Calculated properties

L12 TiPd₃, uniaxial strain ε = -1.2% along [111] by rSCAN → density of states within about 0.2 eV of the Fermi energy 0.507 states/eV per atom, average vF 2.294 10⁵ m/s, strain energy per atom 2.179 meV per atom, uniaxial stress (tension positive) -3.725 GPa
Ir2 Pu1 Si2 [P4/nmm], uniaxial strain ε = +2.25% along [110] by DFT (r2SCAN) (remark: not the ground state) → magnetic moment per atom 1.03 μ_B/atom
Be1 Cu1 Se2 [I-42d] by DFT (r2SCAN) → mass per unit volume 5.114 g/cm^3, mean nearest-neighbour (NN) spacing 2.267 angstrom, unit cell dimension a 5.361 angstrom, c lattice constant 10.41 angstrom, average Cu-site bond length (4 nearest neighbors) 2.371 angstrom
Au1 Sb1 Sr2 [Fm-3m] by PET-OMat-S (machine-learned potential) → volume 31.1 Å³ per atom
Cd3PbS3Se [Amm2] by DFT (LDA) (remark: doubtful: it includes the strain energy of another functional's geometry) → formation energy per atom -0.53 eV atom⁻¹
Ti2TaV3C4 [P-3m1], at 12 GPa by AM05 → density of states within about 0.2 eV of the Fermi energy 0.586 states/eV per atom, electron spin polarization in an energy window around EF 6.65 %, maximum site-projected spin moment 0.515 μ_B
B2 C8 Hg1 N8 [P-3m1], pressurized to 0.5 GPa by PET-MAD-S 1.6+D3(BJ) (machine-learned potential) → volume 16.2 Å³ per atom
As7 Bi1 Se12 [Pm] by HSE06+D3(BJ) → calculated direct band gap 1.219 eV, directional harmonic mean hole mass ⟨1/mh*⟩⁻¹ 0.714 mₑ
C₁₀H₈BrP₃O₂ [P2₁/m] by rVV10 → directional harmonic mean hole mass ⟨1/mh*⟩⁻¹ 2.141 mₑ
Ge2 Se1 Te1, 2D form, strained +0.75% along both in-plane axes by PET-OMAD-S (machine-learned potential) → lowest zone-center optical phonon frequency (negative if imaginary) 64.11 cm⁻¹
Nb1 O8 Sc2 Ta1 [Pnc2] by hybrid DFT (HSE06) → calculated direct band gap 4.620 eV
CuInSn [P4/nmm] by r2SCAN-L → density of states within about 0.4 eV of the Fermi energy 0.354 states/eV per atom
Au2 Hf1 S1 Se2 [C2/m] by OFR2 → volume 22.5 Å³ per atom
MnNiAl2 [P4/mmm] by hybrid DFT (HSE06) (remark: doubtful: the reference from which the result counts may be unsound) → formation energy per atom -0.43 eV atom⁻¹
C3 Cr2 Ti2 [R-3m], lattice fixed to that of Ti₂Mo₂C₃ by hybrid DFT (HSE06) → electron spin polarization in an energy window around EF 35.35 %, maximum site-projected spin moment 2.387 μ_B
Ga1 Si1 Ta2 [P6₃/mmc] by PET-OMat-S (machine-learned potential) → formation energy per atom -0.04 eV atom⁻¹
Na4NpO5 [I4/m] by DFT (r2SCAN) → volume 12.9 Å³ per atom; vs measured: volume 13.10 Å³/atom (298 K, diffraction)
Ba6Zn2HgIn3 [Immm], +4.5% shear strain between [010] and [100] by r2SCAN+SOC → density of states within about 0.4 eV of the Fermi energy 0.745 states/eV per atom
S1 Se5 Te4 Ti5 [P3m1], lattice fixed to that of Hf₅SSe₅Te₄ by vdW-DF-C09 → density of states within about 0.4 eV of the Fermi energy 0.664 states/eV per atom
Ga2 Pb1 Pt1 Sr1 [I4mm], pressurized to 10 GPa by DFT (r2SCAN) → density of states within about 0.2 eV of the Fermi energy 0.335 states/eV per atom
As1 Pd1 Se1 [P2₁3] by DFT (r2SCAN) → mass per unit volume 7.457 g/cm^3, mean nearest-neighbour (NN) spacing 2.462 angstrom, unit cell dimension a 6.143 angstrom, average As-site bond length (4 nearest neighbors) 2.501 angstrom; vs measured: a = 6.095 Å (diffraction); As1 Pd1 Se1 (kalungaite, Pa-3): density 7.59 g/cm³ (calculated from X-ray cell, natural mineral)
Np1 Si2 [C2/c], ε = +3.6% along [010], all other strain components zero by DFT-PBEsol → magnetic moment per atom 0.00 μ_B/atom
In2 Ni2 Pd1 [P3m1], lattice fixed to that of Ni₂CuIn₂ by hybrid DFT (HSE06) → bulk modulus K 138 GPa
Sc1 Y1 Zn6 [P4/mmm] by hybrid DFT (HSE06) (remark: doubtful: it includes the strain energy of another functional's geometry) → formation energy per atom -0.22 eV atom⁻¹